Calculated properties

Calculations on Mn2CrSbO6 [R3] with r²SCAN yield a computed band gap of 1.6 eV.
Calculations on Ba2CuO2I [P21/m] with HSE06 yield a computed band gap of 4.0 eV.
Calculations on Cu3TaTe2S2 [Cmm2] with HSEsol yield a computed band gap of 1.9 eV.
Calculations on delafossite YCuO2 [R-3m] with HSE06 yield a computed band gap of 3.9 eV. In experiments on YCuO2 (phase not stated), the optical gap is 3.5 eV.
Calculations on LaCoGe3 [I4mm] with r²SCAN+rVV10 yield a computed band gap of 0.0 eV. Experimentally, LaCoGe3 (I4mm) has a band gap of 0 eV (a metal, no gap).
Calculations on LaIrIn2 [Cmcm] with PBEsol yield a computed band gap of 0.0 eV.
With r²SCAN, we obtain for ErRhIn [P-62m] (remark: 4f levels left out) a computed band gap of 0.0 eV.
With HSE06, we obtain for LuMoO4 [P2/c] a computed band gap of 1.6 eV.
With r²SCAN+rVV10, we obtain for Mg2CdZn2Se5 [Imm2] a computed band gap of 1.9 eV.
Calculations on La3AsO7 [Cmcm] with HSE06 yield a computed band gap of 4.2 eV.
Calculations on Zn2WO4(SeO3) [P21] with HSE06 yield a computed band gap of 5.8 eV.
Calculations on CsZr2(AsO4)3 [R-3c] with HSE06 yield a computed band gap of 6.6 eV.
Calculations on CaFeTeO6 [C2] with HSE06 yield a computed band gap of 2.1 eV.
Calculations on Ba4Nb2O9 [P6_3/m] with DD-r²SCANH with spin-orbit coupling yield a computed band gap of 6.4 eV.
Calculations on K2Ca4Si8O21 [P-1] with HSE06 yield a computed band gap of 6.4 eV.
With GW (G0W0 from r²SCAN), we obtain for ZrOTe [P4/nmm] (start: r²SCAN) a computed band gap of 1.5 eV.
Calculations on orthorhombic Cu8SiS6 with HSE06 yield a computed band gap of 2.0 eV. In experiments on Cu8SiS6 (phase matching PDF 00-039-1198, Pmn21), the band gap is 1.84 eV (film, photoluminescence).
Calculations on BaZnO2 [P3_121] with an optimally tuned hybrid with spin-orbit coupling yield a computed band gap of 4.7 eV.
With evGW0, we obtain for Mg3TeSe2 [C2/c] a computed band gap of 2.8 eV.
With HSE06, we obtain for Ta9O21(PO4) [I-4] a computed band gap of 4.3 eV.
Calculations on rock-salt MnTe with HSE06 yield a computed band gap of 0.9 eV. Measurements on MnTe (P63/mmc) find a band gap of 1.27 eV.
Calculations on Li2InAlTe4 [I-4] with DD-r²SCANH with spin-orbit coupling yield a computed band gap of 2.8 eV.
With an optimally tuned hybrid with spin-orbit coupling, we obtain for Ag2MgSiTe4 [I-42m] a computed band gap of 1.6 eV.
Calculations on ZnGaAsS [R3m] with DD-r²SCANH with spin-orbit coupling yield a computed band gap of 2.1 eV.